Simulation summary

cubic Cs₃OI (space group Pm3̄m) was studied in TM, where its atomic volume equals 39 Å3/atom. Within r2SCAN, tetragonal V₈Au (space group I4/mmm) ((001) in-plane biaxial strain of -1%) is found to have an atomic volume of 14 Å3/atom. monoclinic NbF₂Cl₂ (space group P2/c) (under 4.5 GPa pressure) was studied in vdW-DF2, where its atomic volume equals 18 Å3/atom. rhombohedral SrAl₂HfO₆ (space group R3) was studied in MACE-MPA-0 (machine-learned potential) (remark: without LO-TO splitting), where its highest phonon wavenumber at q = 0 (without LO–TO splitting) equals 713 cm-1. AlCd (space group P-3m1) (2 + 2 superlattice) was studied in PBEsol, where its calculated band gap E_g equals 0.0 eV. trigonal Ge₃S₂Se₄ (space group P3m1) was studied in rVV10, where its bulk modulus equals 38 GPa. BaBiAsO6 (space group P312) (on the lattice of SrBiAsO6) was studied in r²SCAN+D3(BJ), where its calculated band gap E_g equals 2.4 eV. Within r2SCAN, zircon-type lutetium orthovanadate is found to have an atomic volume of 13 Å3/atom. As measured, it has a volume of 12.80 Å³/atom (298 K, diffraction). Within SevenNet-l3i5 (machine-learned potential), orthorhombic Zr₂Fe₂Al (space group Immm) (+3% strain along [100], no Poisson relaxation) is found to have a lowest ω_opt(Γ) (< 0 if imaginary) of 128.9 cm-1. Within HSE06, hexagonal Y₃NiAl₅ (space group P6̄2m) is found to have a calculated band gap E_g of 0.0 eV. Within r2SCAN, hexagonal Ba₃NP (space group P6₃/mmc) is found to have an atomic volume of 30 Å3/atom. Sc3SeS2 (space group Immm) was studied in r2SCAN, where its electronic DOS in a window of about ±0.2 eV centered on the Fermi energy equals 0.531 states/eV per atom. Within PBEsol, tetragonal LaLuNb₂S₈ (space group I4̄) is found to have a m_e* of 1.16 m0. SrPdAuSi2 (space group I-4m2) (+2.4% uniaxial strain along [110]) was studied in MACE-MPA-0 (machine-learned potential), where its atomic volume equals 20 Å3/atom. Within r2SCAN, hexagonal iridium diboride (space group P6₃/mmc) is found to have an atomic volume of 9 Å3/atom. Within TASK, triclinic MnAl₂S₂Se₂ (space group P1) is found to have a highest spin moment of any atom of 4.468 μ_B.